DFT results

At the LDA level, Sb₃B₅N₈ (P3m1) shows an electronic density of states near the Fermi level (within about 0.4 eV) of 0.094 states/eV per atom.
At the PET-OMAD-S (machine-learned potential) level, ordered Hf₀.₄Ti₀.₆N (R3̄m) (+2% strain applied along the [0001] axis) shows a strain energy of 3.765 meV/atom and a uniaxial stress (tension positive) of 5.974 GPa.
According to HSE06@PBE, In₃Ga₃S₂Se₄ (Cm) (ε = -3% along [100], all other strain components zero) has a calculated minimum direct band gap of 1.279 eV.
According to PBE, rutile MoO₂ (P4₂/mnm) has a V/N of 12 Å³/atom. In experiments on it, the volume is 11.02 Å³/atom (diffraction).